{"formula": "trigonal ZrSnS3Se", "sg": "P3m1", "case": "-2.4% biaxial strain in the (0001) plane", "xc": "GW (G₀W₀@PBE)", "calculated direct band gap [eV]": 1.896}
{"formula": "Ta4Nb3C7", "sg": "R-3m", "xc": "PET-OMat-S (machine-learned potential)", "remark": "without LO-TO splitting", "ω_max(Γ) [cm^-1]": 644}
{"formula": "CrNbSe2O10", "sg": "P4", "xc": "PBEsol", "total magnetic moment per atom [μB per atom]": 0.13}
{"formula": "tetragonal LaNi2Ge2", "sg": "I4/mmm", "case": "-1% uniaxial strain along [001]", "xc": "PBEsol", "average lateral strain [%]": 0.326}
{"formula": "Pb3HgSe4", "sg": "R3m", "xc": "PET-OMAD-S (machine-learned potential)", "formation enthalpy [eV per atom]": -0.27}
{"formula": "D03 Mn3Ga", "case": "on the lattice of Ru3Ga", "xc": "vdW-DF-C09", "electronic density of states near the Fermi level (within about 0.2 eV) [states/eV per atom]": 1.195, "mean magnitude of the group velocity on the Fermi surface [10⁵ m/s]": 1.492, "spin polarization P close to the Fermi level [%]": 60.14, "largest local magnetic moment (spin contribution) [μB]": 2.665, "experiment": "unstrained Mn3Ga (I4/mmm): ordered moment = 3 μB (powder, for Mn, neutron diffraction)"}
{"formula": "monoclinic Mg3Zn5O8", "sg": "Pm", "case": "Pm order with 42% unlike pairs", "xc": "PBE0", "remark": "doubtful: it includes the strain energy of another functional's geometry", "total energy with respect to the Pm configuration with 46% unlike-atom pairs [meV per atom]": 0.577}
{"formula": "Pb2HfTiO6", "sg": "P4/mmm", "case": "at 15 GPa", "xc": "PBE", "average volume per atom [Å³ per atom]": 12.4}
{"formula": "monoclinic FeCoNi", "sg": "P2/m", "case": "-1.6% uniaxial strain along [001]", "xc": "PBEsol", "electronic density of states near the Fermi level (within about 0.2 eV) [states/eV per atom]": 0.809, "spin polarization P close to the Fermi level [%]": -61.40, "largest local magnetic moment (spin contribution) [μB]": 2.623}
{"formula": "LuAlN2", "sg": "P4/mmm", "xc": "PBE", "average volume per atom [Å³ per atom]": 11.5}
{"formula": "6H-SiC", "sg": "P63mc", "case": "at 12 GPa, started as P63mc (form 2)", "xc": "HSE06@PBE", "calculated energy band gap [eV]": 2.95, "experiment": "SiC (6H, P63mc) at ambient pressure: band gap = 3.03 eV"}
{"formula": "tetragonal Pb2BiNbO6", "sg": "I4/m", "xc": "SevenNet-l3i5 (machine-learned potential)", "formation enthalpy [eV per atom]": -1.61}